Calculated properties

| formula | symmetry | measured | functional | remark | V/N [Å³ per atom] |
|---|---|---|---|---|---|
| WMo | Ama2 | - | EAM (force field) | - | 16.5 |
| CoAl2 | P2/m | - | MACE-MPA-0 (machine-learned potential) | - | 13.0 |
| InGaSc2O6 | R3 | - | MACE-MPA-0 (machine-learned potential) | - | 11.8 |
| ZrSn2GeO8 | I-4 | - | revPBE | - | 11.6 |
| AuAg3 | R-3m | - | PET-OMat-S (machine-learned potential) | - | 17.8 |
| YHfZr2 | Pmm2 | - | PET-OMat-S (machine-learned potential) | - | 24.9 |
| CuAu-ordered GaSb0.5As0.5 | - | - | DFT-PBE | - | 26.8 |
| HfTiNbN3 | I4mm | - | PET-OMat-S (machine-learned potential) | - | 10.9 |
| ordered AlP0.8As0.2 | I-4 | - | DFT-PBE | - | 21.4 |
| cubic CaTiO3 | - | CaTiO3 (Pnma): volume 11.18 Å³/atom (298 K, diffraction) | MACE-MPA-0+D3(BJ) (machine-learned potential) | - | 11.5 |
| PdNiSi2 | Pmn21 | - | SevenNet-0 (machine-learned potential) | doubtful: it relaxed to a cell whose proportions differ from the given one's by over 8% | 13.5 |
| Ba2CaWO6 | I4/m | volume 14.81 Å³/atom (diffraction) | DFT-r2SCAN | - | 14.8 |
| ordered Ta0.5Nb0.5P | Pmm2 | - | MACE-MPA-0 (machine-learned potential) | - | 15.5 |
| Ga2AsBi | P3m1 | - | DFT (LDA) | - | 26.8 |
| TaZrN | P4/nmm | - | PET-OMAD-S (machine-learned potential) | - | 14.5 |
| SiO2 | I41/amd | SiO2 (P3221): volume 12.56 Å³/atom (diffraction) | DFT-PBE | - | 8.8 |